First-principles data

MnFe$_2$Si (P4/mmm), parallel spins | DFT (r2SCAN) | volume per atom: 11 Å3/atom; vs measured: MnFe2Si (Fm-3m): volume 10.92 Å³/atom (diffraction)
ScCuS2O8 (C2/m) | TPSS | calculated bandgap: 2.2 eV
Na3RbK2Bi2 (P3m1) | DFT (PBEsol) | electronic density of states near the Fermi level (within about 0.2 eV): 0.485 states/eV per atom
delafossite CuGaO2 (R-3m), +3.38% shear strain between [1-100] and [0001] | DFT (PBEsol) | strain-induced change in total energy: 1.172 meV per atom | shearing stress: 1.001 GPa
SrAuZnAs$_2$ (I$\bar{4}$m2) | hybrid DFT (HSE06) | electronic density of states near the Fermi level (within about 0.2 eV): 0.277 states/eV per atom
Ta$_2$VMo$_5$ (I4/mmm) | PET-MAD-S 1.6 (machine-learned potential) | softest optical mode frequency at q = 0 (negative if unstable): 119.2 cm^-1
Sc$_3$RhGaAl$_2$SnGe (Ima2) | PET-OMat-S (machine-learned potential) | formation enthalpy: -0.8 eV per atom
delafossite CuInO2 (R-3m) | DFT (LDA) (remark: without LO-TO splitting) | top zone-centre optical mode: 675 cm^-1; vs measured: highest zone-centre phonon 678 cm⁻¹ (3-layer polytype, powder, Raman)
cubic perovskite KOsO$_3$ | rev-vdW-DF2 | electronic density of states near the Fermi level (within about 0.2 eV): 0.624 states/eV per atom
AuPd$_2$CoSn$_2$ (P3m1) | AM05 | volume per atom: 16 Å3/atom
Ba$_2$UMnS$_6$ (Fm$\bar{3}$m), [110] axis strained by +1.5%, remaining dimensions unchanged | HISS | calculated bandgap: 1.2 eV
Al$_3$GaO$_4$ (C2), -2% (001) biaxial strain | DFT (r2SCAN) (remark: doubtful) | average electron effective mass: 0.84 m₀